Simulation summary

Task: estimate the PBEsol result for Ti10Mn8FeRu in I4/mmm, No. 139.
Answer: calculated electronic band gap 0.00 eV

Q: What does HSE06 give for HfRh2Cu in P4/mmm, No. 123?
A: The calculated electronic band gap is 0.00 eV.

Q: What does PBEsol+SOC give for B2 RhIn?
A: The calculated electronic band gap is 0.00 eV.

Q: What does TASK give for Ag2MgSiSeTe3 in Cm, No. 8?
A: The calculated electronic band gap is 1.76 eV.

Task: estimate the HSE06 result for AgRhSe2 in R-3m, No. 166 (using the NaRhSe2 cell parameters).
Answer: calculated electronic band gap 0.62 eV

Task: estimate the optB88-vdW result for Cu6Si2O7 in P2/c, No. 13.
Answer: calculated electronic band gap 0.33 eV

Q: What does PBEsol give for Ni2Co3Ge in P-3m1, No. 164?
A: The calculated electronic band gap is 0.00 eV.

Q: What does HSE06 give for sodium aluminum fluoride in I4/mmm, No. 139 (under 5 GPa)?
A: The calculated electronic band gap is 7.65 eV.

Task: estimate the PBEsol result for MnPd4Cu3Ni in Fmm2.
Answer: calculated electronic band gap 0.00 eV

Task: estimate the HSE06 result for KYHfTiO6 in F-43m, No. 216 (using the KLaHfTiO6 cell parameters).
Answer: calculated electronic band gap 3.73 eV

Q: What does optPBE-vdW give for TiNiGe in P-62m, No. 189 (biaxially strained by +1.6% in the (10-10) plane)?
A: The calculated electronic band gap is 0.00 eV.

Q: What does LDA give for Ni2CuTe6 in C2/m, No. 12?
A: The calculated electronic band gap is 0.00 eV.

Q: What does LDA+SOC give for epsilon-tetramanganese nitride?
A: The calculated electronic band gap is 0.00 eV.

Task: estimate the OFR2 result for Ta2WVS8 in P3m1, No. 156.
Answer: calculated electronic band gap 0.00 eV

Q: What does HSE06 give for InGa4P3Sb2 in Imm2, No. 44 (+0.8% strain applied along the [001] axis)?
A: The calculated electronic band gap is 0.75 eV.

Q: What does DD-RSH-CAM give for C10H10F6ClN2P in C2/m, No. 12 ([100], [010] shear strain component = +1.5%) (remark: doubtful: the differences between the cells may be largely numerical noise or rounding)?
A: The calculated electronic band gap is 7.64 eV.

Task: estimate the r2SCAN result for α-lead(IV) oxide in Pbcn, No. 60 (+0.8% strain applied along the [001] axis).
Answer: calculated electronic band gap 0.00 eV
Measurements on unstrained PbO2 (β, P42/mnm) find an optical gap of 1.7 eV.

Task: estimate the HSE06+D3 result for SiCl2F3At in Cmce, No. 64 (under 0.5 GPa) (remark: doubtful: the cell isn't fully relaxed).
Answer: calculated electronic band gap 3.20 eV

Task: estimate the PBE0@PBE result for cesium auride in Pm-3m, No. 221 (under 4 GPa).
Answer: calculated electronic band gap 1.35 eV
Experiment gives CsAu (Pm-3m) at ambient pressure an optical gap of 2.6 eV (optical absorption).

Task: estimate the HSE06 result for Mg2VO3 in Immm, No. 71 (+2% strain applied along the [010] axis).
Answer: calculated electronic band gap 3.18 eV

Q: What does LDA give for tetraphosphorus nonasulfide in P21/c, No. 14 (-2% strain applied along the [100] axis)?
A: The calculated electronic band gap is 2.35 eV.

Task: estimate the B3PW91 result for BiAsTe3 in C2/m, No. 12.
Answer: calculated electronic band gap 0.89 eV

Task: estimate the WC result for CoPt2 in I4/mmm (+2% biaxial strain in the (001) plane).
Answer: calculated electronic band gap 0.00 eV

Q: What does TPSSh give for MgCd3S2Se2 in R3m, No. 160 (biaxially strained by +2% in the (0001) plane)?
A: The calculated electronic band gap is 1.00 eV.